PBEsol gives hcp Cu (space group P63/mmc) a lattice parameter a of 2.523 Å, a c of 4.121 Å, a crystallographic density Dx of 9.286 g/cm³, an average nearest-neighbour interatomic distance of 2.523 Å, a d_min(Cu–first shell) of 2.523 Å and a maximum distance from Cu to its first-shell neighbors of 2.524 Å. In the lab, Cu (Fm-3m) shows a density of 8.92 g/cm³ (annealed). r2SCAN gives eta2-AlCu (space group C2/m, #12) a mean atomic volume of 13.7 Å³/atom. As measured, it has a volume of 14.03 Å³/atom (diffraction). PBEsol gives SrMgSe2 (space group R-3m, #166) ((0001) biaxial strain, ε∥ = +1.5%, ε⊥ = 0) a wavenumber of the lowest-lying optical phonon at the Brillouin zone centre (negative if imaginary) of 109.9 cm-1. PBE+U gives VMn3O6 (space group Cmmm, #65) a mean atomic volume of 11.1 Å³/atom.